Calculated properties

formula  symmetry  case  functional  remark  result  measured
AgGaOSe  Pmm2  -  DFT-LDA  doubtful: it includes the strain energy of another functional's geometry  energy of formation -0.40 eV per atom  -
CdO$_3$Zn$_2$  Imm2  -0.75% biaxial strain parallel to (001)  DFT (PBEsol)  without LO-TO splitting  top optical phonon 531 cm⁻¹  -
MoO$_5$W  I4mm  in the unit cell of SnWO$_5$  DFT (PBE)  -  density of states within about 0.2 eV of the Fermi level 0.447 states/eV per atom  -
MoReTe$_4$  P-6m2  -  DFT-LDA  doubtful: it includes the strain energy of another functional's geometry  energy of formation -0.04 eV per atom  -
RuCo2Ni2Si10  R3m  -  DFT (PBEsol)  -  density of states within about 0.4 eV of the Fermi level 0.287 states/eV per atom  -
BGa$_6$Sb$_7$  R3m  -  PET-MAD-S 1.6 (machine-learned potential)  -  shear modulus (Hill average) 33.27 GPa; Young's modulus (Hill average) 82.63 GPa; elastic constant C11 100.0 GPa; elastic constant C12 31.45 GPa; elastic constant C13 25.02 GPa; elastic constant C33 117.2 GPa  -
LiTaO3  Cmcm  -2% biaxial strain in the (100) plane  DFT (PBEsol)  without LO-TO splitting  top optical phonon 893 cm⁻¹  -
AlGa$_5$Sb$_6$  P3m1  +0.75% biaxial strain parallel to (11-20)  DFT (r2SCAN)  -  lattice constant a 4.368 Å; lattice constant c 21.38 Å; density 5.231 g/cm³; mean distance to the nearest neighbour 2.665 Å; shortest distance from Ga to its first shell of neighbours 2.663 Å; longest distance from Ga to its first shell of neighbours 2.676 Å  -
wurtzite InP  -  -  DFT-LDA  -  mean electron mass 0.05 electron masses  InP (P63mc): electron mass 0.078 m_e (nanostructure, along c, magneto-photoluminescence up to 29 T)
zinc-blende CdTe  F-43m  -  DFT (PBEsol)  -  shear modulus (Hill average) 14.57 GPa; Young's modulus (Hill average) 39.20 GPa; elastic constant C11 53.96 GPa; elastic constant C12 36.37 GPa; elastic constant C44 20.44 GPa  shear modulus 14.2 GPa, Young's modulus 37 GPa (zincblende), C11 53.3 GPa (zinc blende), C12 36.8 GPa (298 K), C44 20.44 GPa (single crystal, 293 K, ultrasonic)
O$_6$Pb$_2$TiZr  P4mm  -  DFT-LDA  without LO-TO splitting  top optical phonon 794 cm⁻¹  -
ordered In$_{0.75}$Ga$_{0.25}$P  P-43m  in the unit cell of In$_3$GaAs$_4$  SevenNet-0 (machine-learned potential)  without LO-TO splitting  top optical phonon 264 cm⁻¹  -
AuLa  Cmcm  under 2 GPa pressure  WC  without LO-TO splitting  top optical phonon 141 cm⁻¹  -
KF  Fm-3m  -  optB88-vdW  -  volume 18.6 Å³ per atom  volume 19.11 Å³/atom (diffraction)
K2TaNbO6  Pm  -3% biaxial strain in the (001) plane  DFT (PBE)  -  computed smallest direct gap 2.480 eV  -
O$_3$W  P-42$_1$m  under 8 GPa pressure  HSE06@PBE  -  computed smallest direct gap 2.718 eV  O3W (P21/c) at ambient pressure: smallest direct gap 3.5 eV (direct optical gap, photoelectrochemical)
V3O4  Fd-3m  -1.2% biaxial strain in the (001) plane  MACE-MPA-0 (machine-learned potential)  -  energy relative to the unstrained cell 1.646 meV/atom; mean in-plane stress, positive in tension -1.907 GPa  -
Co$_2$Ni  P4/nmm  -  EAM (force field)  -  bulk modulus 178 GPa  -
B2HfO5  P21/c  +4.5% shear strain between [001] and [010]  DFT (PBE)  -  mean distance to the nearest neighbour 1.538 Å; shortest distance from O to its first shell of neighbours 1.428 Å; longest distance from O to its first shell of neighbours 1.553 Å  -
C$_2$Si$_3$  Cm  -2.4% axial strain in the [100] direction  DFT (PBEsol)  -  lattice constant a 16.69 Å; lattice constant b 3.148 Å; lattice constant c 4.646 Å; density 3.051 g/cm³; mean distance to the nearest neighbour 1.824 Å; shortest distance from C to its first shell of neighbours 1.562 Å  -
MgF2  Imma  started as C2/m  DFT (PBE)  -  energy relative to the Imma structure -0.01 meV/atom  -
N$_2$NbTi  Pmm2  -  rev-vdW-DF2  -  volume 10.4 Å³ per atom  -
GaInSSe  -  two-dimensional crystal, uniaxial ε = -1% along the shortest lattice translation  LDA (VWN)  -  computed band gap 1.13 eV  -
HfO2  C2/m  -  DFT (r2SCAN)  -  computed band gap 5.50 eV  HfO2 (phase not stated): band gap 5.65 eV (indirect)
AlGaInP$_3$  P3m1  +1% biaxial strain parallel to (0001)  PET-OMat-S (machine-learned potential)  -  volume 23.0 Å³ per atom  -
cubic perovskite AlBiO$_3$  -  -  DFT (PBEsol)  without LO-TO splitting  top optical phonon 705 cm⁻¹  -
ordered Ge$_{2.5}$Si$_{0.5}$N$_4$  R-3m  -  r²SCAN+rVV10  -  computed band gap 2.51 eV  -
NbSi$_4$Ti  F222  -2.25% biaxial strain parallel to (001)  PET-OMat-S (machine-learned potential)  -  volume 14.0 Å³ per atom  -
hcp Cd  -  -  DFT (PBEsol)  -  lattice constant a 2.941 Å; lattice constant c 5.638 Å; density 8.842 g/cm³; mean distance to the nearest neighbour 2.941 Å; shortest distance from Cd to its first shell of neighbours 2.941 Å; longest distance from Cd to its first shell of neighbours 3.291 Å  a = 2.98, c = 5.62 Å (hexagonal), density 8.64 g/cm³ (given as specific gravity)
ordered Sc$_{0.75}$Al$_{0.25}$N  Cmmm  -  DFT (r2SCAN)  -  volume 10.7 Å³ per atom  -
Cd$_2$S$_3$Zn  I-4m2  +1.5% biaxial strain parallel to (001)  HSE06@PBE  -  computed band gap 2.20 eV  -
ordered Ge$_{0.25}$Si$_{0.75}$  P2/m  -  PET-OMAD-S (machine-learned potential)  -  elastic Debye temperature 469.2 K  -